{"formula": "orthorhombic diantimony triselenide", "sg": "Pnma, No. 62", "xc": "PET-OMat-S+D3(BJ) (machine-learned potential)", "volume per atom [A^3/atom]": 26.4, "experimental value": "volume = 26.92 Å³/atom (diffraction)"}
{"formula": "Cu₄Si", "sg": "Im3̄m, No. 229", "xc": "PET-MAD-S 1.6 (machine-learned potential)", "remark": "without LO-TO splitting", "ω_max(Γ) [1/cm]": 415}
{"formula": "chalcopyrite magnesium silicon diphosphide", "sg": "I4̄2d, No. 122", "case": "+1% uniaxial strain along [110]", "xc": "GGA-PBEsol", "lowest optical phonon frequency at Γ (imaginary shown as negative) [1/cm]": 115.5}
{"formula": "TiCuAl", "sg": "P6₃/mmc, No. 194", "xc": "HSE", "remark": "doubtful: it includes the strain energy of another functional's geometry", "E_form [eV atom⁻¹]": -0.29}
{"formula": "HgHfI₆", "sg": "R3̄, No. 148", "xc": "SevenNet-0+D3(BJ) (machine-learned potential)", "volume per atom [A^3/atom]": 36.8}
{"formula": "LaAg₄In", "sg": "F4̄3m, No. 216", "xc": "HSE", "volume per atom [A^3/atom]": 21.4}
{"formula": "Rh", "sg": "R-3m", "xc": "vdW-DF3-opt1", "volume per atom [A^3/atom]": 13.7, "experimental value": "Rh (Fm-3m): volume = 13.75 Å³/atom (diffraction)"}
{"formula": "ordered Sn₀.₃₇₅Ge₀.₃₇₅Si₀.₂₅", "sg": "Pmm2, No. 25", "xc": "PET-OMat-S (machine-learned potential)", "bulk modulus K [GPa]": 50}